Calculated properties

Calculations on VW3CN3 (Pmm2) with DFT (r2SCAN) yield a cell parameter a of 2.798 Å, a unit-cell edge length b of 2.859 Å, a lattice parameter c of 9.845 Å, a mass density of 13.84 g cm⁻³ and a mean distance to the closest neighbouring atom of 2.148 Å.
Calculations on Br1 Cl5 Cs2 Pb2 (Cm, #8) with G0W0+BSE yield a binding energy of the first direct exciton of 0.840 eV, a spectral position of the lowest-energy bright exciton of 4.489 eV and a n(589 nm) with excitonic effects of 1.941.
Calculations on RbNaMgCl4 (I4mm) with hybrid DFT (HSE06) yield a calculated bandgap of 5.86 eV.
Calculations on Ga1 In1 S3 (P2_1/m, #11) (keeping the InGaSe3 lattice) with HSE06+D3(BJ) yield a calculated bandgap of 1.76 eV. Experiment gives unstrained Ga1 In1 S3 (P61) a band gap of 2.73 eV (imaging spectroscopic ellipsometry).